First-principles data

According to revTPSS, MnVCo$_6$Al$_4$ [I4/mmm] has a density of states within about 0.4 eV of the Fermi level of 0.508 states/eV per atom, a spin polarisation near the Fermi level of 49.26 % and a largest spin moment on one atom of 2.939 μB.
According to GFN1-xTB (tight binding), 2H-WSe$_2$ (-3% [11$\bar{2}$0] uniaxial strain) has a volume of 18.4 Å³ per atom. Experiment gives unstrained WSe2 (P63/mmc) a volume of 20.26 Å³/atom (diffraction).